Within r2SCAN+rVV10, Sn2TaTe6 (space group C2/m) is found to have an average volume per atom of 31.4 Å³/atom.

L21 Ni2MgSb was studied in DFT (r2SCAN), where its average volume per atom equals 14.3 Å³/atom. Measurements on it find a volume of 13.84 Å³/atom (diffraction).

Within DFT (PBEsol), Co21Mn2B6 (space group Fm-3m) is found to have an average volume per atom of 9.3 Å³/atom.

double perovskite TaAlSr2O6 ((110) in-plane biaxial strain of +1.5%) was studied in DFT-LDA, where its average volume per atom equals 11.7 Å³/atom.

Within hybrid DFT (HSE06), Ti3AlC2 (space group P63/mmc) is found to have an average volume per atom of 12.5 Å³/atom.

Within DFT (r2SCAN), AlGa2AgLa (space group I-4m2) is found to have an average volume per atom of 20.4 Å³/atom.

Within DFT (r2SCAN), In5FeZr6 (space group Immm) is found to have an average volume per atom of 21.2 Å³/atom.

BiS2 (space group C2/m) was studied in DFT-LDA (remark: doubtful: it relaxed to a cell whose proportions differ from the given one's by over 8%), where its average volume per atom equals 25.0 Å³/atom.

Ni2Cu3Pd2 (space group R3m) was studied in DFT (PBEsol), where its average volume per atom equals 12.1 Å³/atom.

Within DFT (r2SCAN), ilmenite-type SnZnO3 (space group R-3) (+1% [0001] uniaxial strain) is found to have an average volume per atom of 11.5 Å³/atom.

Within hybrid DFT (HSE06), chalcopyrite BeGeN2 is found to have an average volume per atom of 9.1 Å³/atom.

MoVTi2S8 (space group Pmm2) was studied in r2SCAN+rVV10, where its average volume per atom equals 18.5 Å³/atom.

Within DFT (PBEsol), CrWB8 (space group Pmn21) (at 4 GPa) is found to have an average volume per atom of 7.8 Å³/atom.

Sn2AlNi3 (space group P4/mmm) (under an applied pressure of 2.5 GPa) was studied in r2SCAN-L, where its average volume per atom equals 14.3 Å³/atom.

TiTa3O8 (space group I-42m) was studied in HISS, where its average volume per atom equals 10.3 Å³/atom.

Ta7Co6 (space group R-3m) (+0.5% biaxial strain in the (0001) plane) was studied in SevenNet-l3i5 (machine-learned potential), where its average volume per atom equals 14.5 Å³/atom.

Within PET-OMAD-S (machine-learned potential), CrWO6 (space group P4/nmm) is found to have an average volume per atom of 14.0 Å³/atom.

MgCaRb2Sb2 (space group P-4m2) (-0.5% [001] uniaxial strain) was studied in DFT (r2SCAN), where its average volume per atom equals 37.4 Å³/atom.

C6H6In2F2O4 (space group P-1) (under an applied pressure of 1 GPa) was studied in PET-OMAD-S+D3(BJ) (machine-learned potential), where its average volume per atom equals 9.9 Å³/atom.

ordered Ba0.5Sr0.25Ca0.25S (space group P2/m) was studied in PET-MAD-S 1.6+D3(BJ) (machine-learned potential), where its average volume per atom equals 28.7 Å³/atom.

Within DFT (PBEsol), ordered GaTe0.5S0.5 (space group P4/mmm) (under an applied pressure of 3 GPa) is found to have an average volume per atom of 20.4 Å³/atom.

Sn3In2Ag3 (space group R-3m) was studied in r2SCAN+rVV10, where its average volume per atom equals 22.7 Å³/atom.

C2H3N (space group P21/c) (at 3 GPa) was studied in r2SCAN+D3(BJ)-ATM, where its average volume per atom equals 8.3 Å³/atom. Experimentally, C2H3N (P21/c) at ambient pressure has a volume of 9.72 Å³/atom (293 K, diffraction).

Au3Ti (space group Pmmn) was studied in EAM (force field), where its average volume per atom equals 17.6 Å³/atom.

Within DFT (PBEsol), BaBF5 (space group Pmn21) is found to have an average volume per atom of 13.5 Å³/atom.

Within DFT (r2SCAN), Ge5Si4C (space group Imm2) ((001) in-plane biaxial strain of +3%) is found to have an average volume per atom of 19.9 Å³/atom.

Within PET-OMat-S (machine-learned potential), In2Al6AsPSb6 (space group Cm) (-4.5% biaxial strain in the (001) plane) is found to have an average volume per atom of 27.7 Å³/atom.

Within EAM (force field), Pt7Ta6 (space group R-3m) is found to have an average volume per atom of 17.1 Å³/atom.

AuFe4Mo (space group F-43m) ((001) in-plane biaxial strain of -2%) was studied in DFT (r2SCAN) (remark: doubtful), where its average volume per atom equals 12.9 Å³/atom.

BiTiBaNaO6 (space group F-43m) ((001) in-plane biaxial strain of -1%) was studied in DFT (PBEsol), where its average volume per atom equals 13.0 Å³/atom.

Within DFT (PBEsol), CoNi4Cu3 (space group Cmm2) is found to have an average volume per atom of 10.7 Å³/atom.

Within DFT (PBEsol), AuRhBa2 (space group R3m) is found to have an average volume per atom of 36.8 Å³/atom.